Computed values

When La32NTe23 (I-4) is calculated with r²SCAN+rVV10, the net spin moment is 0.00 Bohr magnetons per atom. When NaGdI4 (P2/c) is calculated with PBEsol ΔSCF, scaled to measurement, the estimated lowest 4f→5d absorption energy of Ce³⁺ is 3.32 eV.